Simulation summary

| crystal | symmetry | system | theory | remark | atomic volume [A^3/atom] | experiment |
|---|---|---|---|---|---|---|
| BaSrZr2O6 | #44 | - | rigid-ion Morse (force field) | - | 14.5 | - |
| BeLa2Sb2Te | P-6m2 | - | r²SCAN+rVV10 | - | 38.4 | - |
| TaNbSe5 | #63 | at 1 GPa | r2SCAN | - | 38.6 | - |
| WTiGe2 | #25 | -2.25% uniaxial strain along [001] | r2SCAN | - | 15.5 | - |
| SrMg2Bi2 | #164 | +1.2% uniaxial strain along [11-20] | PBEsol | - | 31.6 | - |
| Ag5FCl4 | #139 | +3% biaxial strain in the (100) plane | PET-OMAD-S (machine-learned potential) | - | 20.7 | - |
| GeC3O8 | #5 | +4.5% biaxial strain in the (001) plane | r2SCAN | - | 9.4 | - |
| Si | #217 | - | PET-OMat-S (machine-learned potential) | - | 22.4 | Si (Fd-3m): volume = 20.02 Å³/atom (298 K, diffraction) |
| NbWSSe3 | #156 | - | GFN1-xTB (tight binding) | doubtful: it relaxed to a cell whose proportions differ from the given one's by over 8% | 17.8 | - |
| ZrMoSn2S4Se4 | #156 | - | rev-vdW-DF2 | - | 23.3 | - |
| WGe2SiO8 | #35 | - | PET-MAD-S 1.6 (machine-learned potential) | - | 9.5 | - |
| HfMoN2 | #164 | P-3m1 order with 8% unlike pairs | PET-OMat-S (machine-learned potential) | - | 11.1 | - |
| Cd3ZnSe4 | #156 | - | PBE | - | 28.3 | - |
| Mn2OS | #166 | no spin | PBEsol | - | 9.5 | - |
| hcp Y | - | - | PBEsol | - | 31.4 | volume = 33.79 Å³/atom (diffraction) |
| GaAlN2 | R-3m | +2% biaxial strain in the (0001) plane | PET-MAD-S 1.6 (machine-learned potential) | - | 9.1 | - |
| stannite Cu2ZnSnSe4 | - | +0.5% biaxial strain in the (100) plane | PBEsol | - | 22.8 | unstrained Cu2ZnSnSe4 (I-42m): volume = 22.93 Å³/atom (diffraction) |
| BeZnSeTe | P3m1 | - | PBEsol | - | 22.4 | - |
| Cr2MnSb3 | #164 | - | PBEsol | - | 19.2 | - |
| RbPbInP2 | #115 | - | PBE | - | 37.8 | - |
| BaPdF4 | #140 | - | MACE-MPA-0 (machine-learned potential) | - | 18.3 | - |
| Ga3AlAs4 | I-42m | +2% uniaxial strain along [100] | MACE-MPA-0 (machine-learned potential) | - | 23.7 | - |
| Al3Ni2 | R-3m | +2% biaxial strain in the (11-20) plane | EAM (force field) | - | 14.8 | - |
| Cu6AlGa | #25 | - | optB88-vdW | - | 12.5 | - |
| LaCu2In | #225 | -3% uniaxial strain along [111] | PBEsol | - | 19.3 | unstrained LaCu2In (Fm-3m): volume = 20.14 Å³/atom (diffraction) |
| AlBP2 | #12 | at 8 GPa | rev-vdW-DF2 | - | 13.6 | - |
| HfVSe4 | #123 | - | PET-OMat-S (machine-learned potential) | - | 21.9 | - |
| ZnHgS2 | #123 | - | r2SCAN | - | 18.8 | - |
| Nb3VCN3 | #25 | -2% uniaxial strain along [010] | PET-OMAD-S (machine-learned potential) | - | 10.1 | - |
| Rb2O6IBr | #160 | +1% biaxial strain in the (10-10) plane | PET-OMat-S+D3(BJ) (machine-learned potential) | - | 18.9 | - |
| ZrNbO4 | #123 | - | r2SCAN | - | 10.6 | - |
| GeSiO4 | #20 | - | PBEsol | - | 14.6 | - |